DFT results

crystal & space group & system & functional & remark & static dielectric constant κ & lab value \\
\hline
orthorhombic Hf1 O4 Sn1 & Cmmm, #65 & under biaxial strain of -2.25% in the (001) plane & GGA-PBEsol & - & 17.1 & - \\
MgZnO2 & P3m1 & -1.5% uniaxial strain along [11-20] & GGA-PBEsol & - & 7.5 & - \\
orthorhombic trilithium vanadate (Li₃VO₄) & Pmn2₁, #31 & - & r²SCAN & - & 6.5 & static permittivity = 6.65 (powder, microwave dielectric measurement) \\
macedonite (lead titanium oxide) & - & +2.4% strain applied along the [110] axis & GGA-PBEsol & doubtful & 201.8 & unstrained PbTiO3 (tetragonal perovskite, P4mm): static permittivity = 200 (298 K) \\
rhombohedral ordered Ga₀.₅Al₀.₅P & R3m, #160 & under biaxial strain of -1.5% in the (0001) plane & GGA-PBE & doubtful & 13.0 & - \\
wurtzite cadmium(II) telluride & - & under biaxial strain of -3% in the (0001) plane, other dimensions fixed & GGA-PBE & doubtful & 11.2 & unstrained CdTe (zincblende, F-43m): static permittivity = 10.2 (300 K) \\
monoclinic Ge2 N4 Si1 & Cc, #9 & uniaxial [010] strain of -3%, laterally clamped & r²SCAN & - & 10.3 & - \\
tetragonal ordered Sn₀.₅Si₀.₅O₂ & P4̄2₁m, #113 & - & GGA-PBE & - & 17.3 & - \\
tetragonal ordered Hf₀.₅Zr₀.₅O₂ & P4̄m2, #115 & -1.6% strain applied along the [110] axis & GGA-PBEsol & - & 47.5 & Hf0.5Zr0.5O2 (alloy, mixed orthorhombic/tetragonal): static permittivity = 61 (298 K, 10 nm ALD film, oxygen-deficient (0.1 s ozone dose), 1 kHz, zero bias, small-signal capacitance) \\
tetragonal indium orthovanadate (InVO₄) & I4₁/a, #88 & keeping the YVO₄ lattice & GGA-PBEsol & - & 26.7 & - \\
trigonal lithium gallium sulfide (LiGaS₂) & P3̄m1, #164 & under biaxial strain of -3% in the (0001) plane & GGA-PBEsol & - & 18.7 & - \\
trigonal Al5 As6 In1 & P3m1, #156 & - & GGA-PBEsol & doubtful & 12.5 & - \\
rutile germanium oxide & P4₂/mnm, #136 & - & r²SCAN & - & 12.9 & static permittivity = 14.5 (single crystal, in the basal plane, infrared reflectance) \\
cubic zinc telluride & - & under biaxial strain of -0.5% in the (001) plane & GGA-PBE & doubtful & 12.0 & unstrained ZnTe (F-43m): static permittivity = 10.1 \\
trigonal lanthanum aluminum oxide (LaAlO₃) & P3m1, #156 & - & GGA-PBEsol & - & 24.2 & LaAlO3 (rhombohedral perovskite, R-3c): static permittivity = 23.4 (ceramic, 298 K, microwave frequency) \\
cubic cadmium(II) sulfide & F4̄3m, #216 & under biaxial strain of +3% in the (111) plane, other dimensions fixed & GGA-PBE & doubtful & 11.8 & unstrained CdS (P63mc): static permittivity = 9.53 (single crystal, SAW substrate) \\